DFT results

At the r²SCAN level, ferroelectric sodium nitrite shows a calculated Eg of 2.83 eV. In the lab, NaNO2 (Imm2) shows an optical gap of 3.14 eV (293.15 K, optical absorption edge).
At the r²SCAN level, the Pd-Zn-Cu compound Pd₅Zn₂Cu (I4/mmm, no. 139) shows a phonon-induced electrical resistivity parallel to the basal plane at 300 K of 8.593 uOhm cm, a c-axis electron-phonon resistivity at 300 K of 8.514 uOhm cm, a λ of 0.152 and an average distance an electron travels between collisions at 300 K of 20.31 nm.